DFT results

1. Mn5Fe3 (space group I4/mmm, No. 139), neutral iron vacancy (next to 2 Fe and 10 Mn), 32-site supercell, μ_Mn at the Mn-rich limit: MACE-MPA-0 (machine-learned potential) E_form 2.20 eV
2. Zn3S2Se (space group Imm2), (100) surface, 7.7 Å film: MACE-MPA-0 (machine-learned potential) γ_surf 0.38 J/m²
3. W2Se3Te (space group C2/m, No. 12), isolated sheet, 2-layer stack: PBE E_vac − E_CBM 3.84 eV
4. TiCuAl4 (space group I-4m2): PBEsol average DOS within approximately ±0.4 eV of the Fermi level 0.452 states/eV per atom
5. MoSeTe (space group P-3m1), sheet, 1 layer: PBE+D3(BJ) harmonic average of the effective mass of holes over crystal directions 0.869 m₀
6. TaSeS, isolated sheet: PBEsol work function φ 5.69 eV
7. α-SnO (space group P4/nmm), sheet, 3 layers: PBEsol+D3(BJ) E_vac − E_CBM 4.20 eV; vs experiment: SnO (P4/nmm): electron affinity 3.8 eV (printed film about 4 nm thick, UPS)
8. L10 PdPt: PBE a-axis length 2.793 angstrom, lattice constant c 3.944 angstrom
9. AlGaPAs (space group Pmc21, No. 26), (010) slab, film thickness 6.8 Å: MS2 (remark: doubtful: it includes the strain energy of another functional's geometry) γ_surf 0.66 J/m²
10. MgZnO2 (space group R3m, No. 160), neutral magnesium vacancy, calculated in a cell of 28 atoms: r2SCAN theoretical largest gap near EF 2.307 eV, theoretical energy gap between occupied and unoccupied states 0.000 eV; vs experiment: Mg0.5Zn0.5O (alloy): band gap 4.5 eV (film)
11. InGaS2, isolated sheet: HSE06 ionization potential 6.87 eV
12. SnGeSi2C4 (space group Pm, No. 6): PET-OMat-S (machine-learned potential) ΔH_mix relative to SnSiC2 (R3m) and GeSiC2 (R3m) 21.99 meV per atom
13. BiSb3Te6 (space group Pm), sheet, 1 layer: PBE+D3(BJ) ionization potential 5.01 eV
14. SnGeO4 (space group P-421m), neutral H interstitial, 24-atom cell: PBE theoretical largest gap near EF 1.016 eV, theoretical energy gap between occupied and unoccupied states 0.000 eV
15. ThTe3 (space group P21/m): r2SCAN+D3(BJ) (remark: doubtful: differences from other cells or methods may come from unequal k-meshes, smearings or other settings) harmonic average of the effective mass of holes over crystal directions 0.808 m₀
16. TiMoN2 (space group P-6, No. 174), tungsten-on-molybdenum substitution (site 1 of 3), 1 in every 9 substituted: PBE substitution energy E_sub 0.13 eV
17. boron phosphide (space group Fmm2, No. 42): r2SCAN+rVV10 (remark: doubtful: the gap is so narrow that the bands may be crossed or inverted) theoretical energy band gap 0.05 eV; vs experiment: BP (zinc blende, F-43m): band gap 2.0 eV
18. Pt3S2Se4 (space group P3m1, No. 156): LDA average DOS within approximately ±0.4 eV of the Fermi level 0.236 states/eV per atom
19. 3R-MoSSe (space group R3m), sheet, 2 layers: LDA+SOC (remark: doubtful) ionization potential 4.74 eV
20. 3R-MoTe2 (space group R3m), sheet, 4 layers: PBE0@PBE theoretical Eg^dir 1.968 eV; vs experiment: MoTe2 (P63/mmc): smallest direct gap 1.06 eV (roughly, as the A exciton's energy, at an unstated temperature, by spectroscopic ellipsometry, on exfoliated multilayer flakes)
21. Mg4SSe3 (space group P-6m2, No. 187), (11-20) slab, film thickness 4.5 Å: LDA theoretical Eg^dir 2.484 eV
22. Y3Sc2Al2N7 (space group R3m, No. 160), oxygen-on-nitrogen substitution (site 2 of 7), 1 in every 21 substituted: r2SCAN (remark: doubtful) substitution energy E_sub -2.88 eV
23. Hg2ZnSeTe2 (space group I-4m2), (100) surface, 4.5 Å film: LDA E_vac − E_CBM 4.05 eV
24. Li2FCl (space group P3m1, No. 156): r2SCAN atomic volume 15.0 Å³ per atom